Task: estimate the GGA-PBE result for goethite (HFeO2) (+0.5% [100] uniaxial strain).
Answer: calculated E_gap 0.47 eV

Task: estimate the GGA-PBEsol result for rock-salt lithium fluoride.
Answer: calculated E_gap 9.23 eV
In the lab, LiF (Fm-3m) shows a band gap of 13.7 eV (single crystal, optical absorption).

Q: What does PET-OMat-S+D3(BJ) (machine-learned potential) give for wurtzite silicon carbide (under biaxial strain of -1% in the (0001) plane)?
A: The strain energy per atom is 4.061 meV atom⁻¹ and the average in-plane stress (tensile positive) is -6.431 GPa.

Task: estimate the GGA-PBEsol result for cubic Mg3Ni3As4 [P-43m].
Answer: a-axis length 5.650 Å, density ρ 5.051 g/cm^3 and average nearest-neighbour interatomic distance 2.429 Å

Q: What does BLYP give for cesium silver antimony chloride double perovskite?
A: The me* is 0.37 m₀.

Task: estimate the GGA-PBE result for orthorhombic Cd4SSe3 [Pmmm].
Answer: ΔHf -0.47 eV per atom

Q: What does GGA-PBEsol give for monoclinic Pb3PSb [P2] (atomic ordering with P2 symmetry)?
A: The ΔHf is 0.21 eV per atom.

Q: What does HSE give for orthorhombic NaScSe2O6 [Pnma] (+2.25% [010]/[100] shear strain)?
A: The calculated E_gap is 5.34 eV.
Experiment gives unstrained NaScSe2O6 (Pnma) an optical gap of 5.5 eV (298 K, UV-vis diffuse reflectance).

Task: estimate the GGA-PBE result for orthorhombic In2AlN3 [Cmc2_1] (external pressure of 20 GPa).
Answer: distance from In to its farthest first-shell neighbor 2.128 Å and ΔV/V -10.40 %

Task: estimate the r²SCAN result for rhombohedral Al3B2P3Sb2 [R3m] (external pressure of 4 GPa).
Answer: calculated E_gap 0.00 eV

Q: What does r²SCAN give for Ca2FeSi2O7 melilite?
A: The magnetic moment is 0.00 Bohr magnetons per atom.

Task: estimate the GGA-PBE result for LuF3 [P-3m1] (+2.4% biaxial strain in the (0001) plane, other dimensions held).
Answer: me* 0.52 m₀

Task: estimate the GGA-PBEsol result for Nb2AsP [Imm2] (+3% shear strain between [010] and [100]).
Answer: average nearest-neighbour interatomic distance 2.524 Å, minimum first-shell distance around As 2.555 Å and distance from As to its farthest first-shell neighbor 2.621 Å

Q: What does SCAN give for tetragonal Ba2PbSn3O9 [P4/mmm] (external pressure of 5 GPa)?
A: The calculated minimum direct band gap is 2.630 eV.

Task: estimate the GGA-PBE result for cubic CsRbPtI6 [F-43m].
Answer: me* 0.42 m₀

Q: What does GGA-PBE give for tetragonal HZO (HfZrO4) [I4_1/a] (+3% [110]/[001] shear strain)?
A: The strain energy per atom is 0.440 meV atom⁻¹ and the shear stress τ is 0.392 GPa.

Q: What does GGA-PBEsol give for rhombohedral CsPt2Se3 [R-3m]?
A: The me* is 0.38 m₀.

Task: estimate the GGA-PBE result for cubic VZn3 [Pm-3m].
Answer: volume per atom 14.0 Å³/atom
In the lab, it shows a volume of 14.24 Å³/atom (diffraction).

Task: estimate the GGA-PBE result for trigonal MgZnO2 [P3m1] (ordered P3m1 structure with 17% unlike-atom pairs).
Answer: calculated E_gap 1.40 eV
In experiments on Mg0.5Zn0.5O (alloy), the band gap is 4.5 eV (film).

Q: What does GW (G0W0@PBE) give for NaCl-type lithium bromide (external pressure of 0.5 GPa)?
A: The calculated minimum direct band gap is 7.243 eV.
Experiment gives LiBr (rock salt, Fm-3m) at ambient pressure a band gap of 7.6 eV (mostly low-temperature values).

Task: estimate the LAK result for monoclinic AgCuAl2 [Cm].
Answer: mean density of states in a window of roughly ±0.2 eV centred on EF 0.307 states/eV per atom and average electron speed at the Fermi level 9.731 10⁵ m/s

Q: What does GGA-PBE give for monoclinic Ga3PAs2 [Cm] (+1% [010] uniaxial strain)?
A: The calculated E_gap is 0.50 eV.

Task: estimate the GGA-PBE result for trigonal GeMoCSn [P3m1].
Answer: ΔHf 0.75 eV per atom

Task: estimate the SCAN result for NaCl-type zirconium monoarsenide.
Answer: calculated E_gap 0.00 eV
When ZrAs (P63/mmc) is measured, the band gap is 0 eV (metallic, no gap).